| Compound | Symmetry | Case | Theory | Remark | Result | experimental value |
|---|---|---|---|---|---|---|
| RbNa2Ni2F7 | I4/mmm | - | DFT-r2SCAN | - | net moment 0.0 μB per atom | - |
| ordered Mg<sub>0.25</sub>Zn<sub>0.75</sub>O | I-42m, tetragonal | +3% biaxial strain parallel to (100) | rigid-ion Morse (force field) | - | energy relative to the unstrained cell 3.963 meV/atom; mean in-plane stress, positive in tension 1.620 GPa | - |
| ordered NbAs<sub>0.25</sub>P<sub>0.75</sub> | C2, monoclinic | - | PET-MAD-S 1.6 (machine-learned potential) | - | lowest optical phonon at the zone centre (negative if imaginary) 139.4 cm⁻¹ | - |
| ordered Ge<sub>0.5</sub>Si<sub>0.5</sub>O<sub>2</sub> | P321, trigonal | +2% biaxial strain parallel to (0001) | DFT-r2SCAN | doubtful | hole mass (harmonic mean over directions) 2.240 m_e | - |
| hawleyite (cadmium sulphide) | - | -1.5% biaxial strain parallel to (111) | DFT-PBE | - | lattice constant a 5.902 Å; density 4.670 g/cm³; mean distance to the nearest neighbour 2.554 Å; shortest distance from S to its first shell of neighbours 2.554 Å; longest distance from S to its first shell of neighbours 2.562 Å; strain normal to the (111) plane 1.252 % | unstrained CdS (F-43m): a = 5.818 Å; unstrained CdS (cubic, F-43m): density = 4.82 g/cm³ |
| WN (tungsten mononitride) | P6<sub>3</sub>mc, hexagonal | - | TPSS | doubtful: it includes the strain energy of another functional's geometry | energy relative to the I4/mmm structure 6.58 meV/atom | - |
| Zr<sub>2</sub>HgCdS<sub>6</sub> | R32, rhombohedral | +1.6% biaxial strain parallel to (0001) | DFT-PBEsol | - | mean electron mass 0.40 electron masses | - |
| InCu<sub>4</sub>MnSm | Pnma, orthorhombic | - | DFT-PBE | - | volume 16 Å³ per atom | - |
| GeZr2O6 | C2 | - | DFT-PBEsol | - | energy of formation -2.7 eV per atom | - |
| BiCoMn | Pnma, orthorhombic | - | PET-OMat-S (machine-learned potential) | - | volume 18 Å³ per atom | - |
| zinc blende ZnO | - | at p = 3 GPa | DFT-PBE | - | volume 12 Å³ per atom | ZnO (P63mc) at ambient pressure: volume = 11.90 Å³/atom (293 K, diffraction) |
| MoW<sub>3</sub>Ta<sub>2</sub>N<sub>6</sub> | Amm2, orthorhombic | - | PET-MAD-S 1.6 (machine-learned potential) | - | lowest optical phonon at the zone centre (negative if imaginary) 92.94 cm⁻¹ | - |
| Lu<sub>2</sub>Ti<sub>2</sub>O<sub>7</sub> (lutetium titanate) | Fd-3m, cubic | constrained to the Lu<sub>2</sub>Hf<sub>2</sub>O<sub>7</sub> lattice | DFT-r2SCAN | - | mean distance to the nearest neighbour 2.072 Å; mean distance from the Ti site to its 6 nearest neighbours 2.007 Å | - |
| GeHfO<sub>4</sub> | P2<sub>1</sub>/c, monoclinic | - | DFT-r2SCAN | - | lowest optical phonon at the zone centre (negative if imaginary) 61.73 cm⁻¹ | - |
| IrAl2 | I4/mcm | on the lattice of IrCo2 | DFT-PBE | - | density of states within about 0.4 eV of the Fermi level 0.456 states/eV per atom | - |
| Al<sub>3</sub>IrPt<sub>4</sub> | P3m1, trigonal | - | MACE-MPA-0 (machine-learned potential) | - | energy of formation -0.7 eV per atom | - |
| AlAg<sub>5</sub>Sc<sub>2</sub> | R-3m, rhombohedral | - | PET-OMat-S (machine-learned potential) | without LO-TO splitting | top optical phonon 210 cm⁻¹ | - |
| Ga3AlP3As | Cm | +2.4% biaxial strain in the (001) plane | GFN1-xTB (tight binding) | - | energy relative to the unstrained cell 7.573 meV/atom; mean in-plane stress, positive in tension 2.199 GPa | - |
| SnGeSi<sub>2</sub>O<sub>8</sub> | Imm2, orthorhombic | +2% biaxial strain parallel to (001) | rigid-ion Morse (force field) | - | volume 10 Å³ per atom | - |
| ordered InP<sub>0.5</sub>As<sub>0.5</sub> | Pmn2<sub>1</sub>, orthorhombic | - | PET-OMat-S (machine-learned potential) | - | volume 28 Å³ per atom | - |
| IrTe2 | P-3m1 | +2% biaxial strain in the (0001) plane | PBE+D3(BJ) | - | strain normal to the (0001) plane -1.969 % | - |
| ordered Ga<sub>0.75</sub>Al<sub>0.25</sub>N | P-43m, cubic | (110) in-plane biaxial strain of +3%, no out-of-plane cell relaxation | DFT-PBE | - | energy relative to the unstrained cell 27.85 meV/atom; mean in-plane stress, positive in tension 11.93 GPa | - |
| ordered Sn<sub>0.5</sub>Ge<sub>0.5</sub>Se | R-3m, rhombohedral | [11-20] axis strained uniaxially by +3.6% | PET-OMat-S (machine-learned potential) | without LO-TO splitting | top optical phonon 147 cm⁻¹ | - |
| Ru<sub>2</sub>BiLaO<sub>6</sub> | R32, rhombohedral | at p = 7.5 GPa | DFT-PBEsol | - | lattice constant a 5.698 Å; lattice constant c 12.37 Å; density 9.251 g/cm³; mean distance to the nearest neighbour 2.072 Å; mean distance from the Ru site to its 6 nearest neighbours 2.012 Å | - |
| ZnCdMg<sub>2</sub>O<sub>4</sub> | P3m1, trigonal | - | DFT-PBE | doubtful | static permittivity 9 | - |
| Ti<sub>6</sub>HfC<sub>2</sub>N<sub>5</sub> | R3m, rhombohedral | -2.4% biaxial strain parallel to (0001) | DFT-PBEsol | - | volume 9 Å³ per atom | - |
| ordered Ge<sub>0.75</sub>Sn<sub>0.25</sub> | P-4m2, tetragonal | - | vdW-DF | - | density of states within about 0.2 eV of the Fermi level 0.087 states/eV per atom; shear modulus (Hill average) 29.42 GPa; Young's modulus (Hill average) 71.63 GPa; elastic constant C11 84.43 GPa; elastic constant C12 12.56 GPa; elastic constant C13 28.18 GPa | - |
| VLiRb<sub>2</sub>S<sub>4</sub> | Fddd, orthorhombic | - | DFT-PBEsol | - | volume 27 Å³ per atom | volume = 27.53 Å³/atom (diffraction) |
| MgPb | P4/mmm | +3.6% biaxial strain in the (001) plane, other dimensions held | DFT (LDA) | doubtful | energy relative to the unstrained cell 19.95 meV/atom | - |
| spinel cadmium aluminum selenide | - | - | PET-OMAD-S (machine-learned potential) | - | bulk modulus 68 GPa | CdAl2Se4 (defect chalcopyrite, I-4): bulk modulus = 52.1 GPa (second-order Birch-Murnaghan fit, high-pressure X-ray diffraction) |
| MnTe (manganese(II) telluride) | - | two-dimensional (2D) nanosheet | DFT-PBEsol | doubtful | density of states within about 0.2 eV of the Fermi level 0.666 states/eV per atom | - |
| MgBaAg<sub>2</sub>P<sub>2</sub>O<sub>8</sub> | P-3m1, trigonal | - | DFT-PBEsol | - | volume 12 Å³ per atom | - |